DFT results

Compound & Space group & Case & Functional & Remark & Result & experiment \\
\hline
InGa2BN4 & R3m & - & PBEsol & - & volume 11.0 Å³/atom & - \\
zircon-type scandium orthovanadate & - & at p = 8 GPa & HSE06 & - & volume 11.2 Å³/atom & ScVO4 (I41/amd) at ambient pressure: volume = 11.72 Å³/atom (diffraction) \\
Cs$_3$F$_2$Br & P$\bar{3}$m1, trigonal & -4.5% (10$\bar{1}$0) biaxial strain & PBEsol+D3 & - & energy relative to the unstrained cell 12.40 meV/atom; mean in-plane stress, positive in tension -1.479 GPa & - \\
MoIrPt$_8$ & P4/m, tetragonal & - & r2SCAN+SOC & doubtful: it includes the strain energy of another functional's geometry & energy of mixing from IrPt4 and MoPt4 in the I4/m structure -25.61 meV/atom & - \\